Computed values

| compound | space group | case | theory | calculated band gap [eV] | experiment |
|---|---|---|---|---|---|
| trigonal H₂CdO₂ | P3̄m1, #164 | -2.4% (0001) biaxial strain, out-of-plane dimension fixed | GW (G₀W₀@PBE) | 3.41 | H2CdO2 (P-3m1): band gap 4.45 eV (nanostructure, 40 nm, optical absorption) |